First-principles data

Calculations on MnPb (No. 198) with LDA yield a total magnetic moment per atom of 1.92 Bohr magnetons per atom.
Calculations on VGeO4 (No. 82) (uniaxially strained by -3% along [001], zero transverse strain) with MS-PBEl yield a total magnetic moment per atom of 0.17 Bohr magnetons per atom.
With r²SCAN, we obtain for GdNbO4 (No. 13) a total magnetic moment per atom of 1.17 Bohr magnetons per atom.
Calculations on CaFe2Al3 (P4/mmm) (+2.25% shear strain between [110] and [001]) with HSE yield a total magnetic moment per atom of 0.85 Bohr magnetons per atom.
Calculations on HoCo3B2 (No. 191) (+3% axial strain in the [11-20] direction) with OFR2 yield a total magnetic moment per atom of 0.73 Bohr magnetons per atom. Experiment gives unstrained HoCo3B2 (P6/mmm) a saturation moment per atom of 1.627 μB (magnetization at 4.2 K up to 7 T).
With GGA-PBEsol, we obtain for Pd2Fe7 (No. 162) (at the lattice parameters of Co2Fe7) a total magnetic moment per atom of 0.08 Bohr magnetons per atom.
With SCAN+rVV10, we obtain for Mn4Al3Si (No. 123) (biaxial ε∥ = +0.75%, (001) plane) a total magnetic moment per atom of 1.04 Bohr magnetons per atom.
With LDA, we obtain for MnGa2 (No. 123) a total magnetic moment per atom of 0.44 Bohr magnetons per atom.